Compound & Space group & Theory & Atomic volume [A^3/atom] & lab value \\
\hline
NbSe$_{4}$Tl$_{3}$ & No. 31 & r2SCAN+rVV10 & 34.0 & - \\
3R-tantalum carbosulfide & No. 166 & r2SCAN+rVV10 & 15.9 & - \\
CrW3S8 & P-6m2 & r2SCAN+rVV10 & 17.9 & - \\
CrO$_{7}$P$_{2}$Zn & No. 2 & r2SCAN+U & 11.1 & - \\
KNaO & No. 129 & DFT-r2SCAN & 16.2 & - \\
gamma-manganese(IV) oxide & No. 12 & r2SCAN+U & 9.7 & volume = 9.73 Å³/atom (diffraction) \\
barium metavanadate & No. 12 & DFT-r2SCAN & 16.8 & - \\
MgMnO$_{3}$ & No. 148 & r2SCAN+U & 9.7 & - \\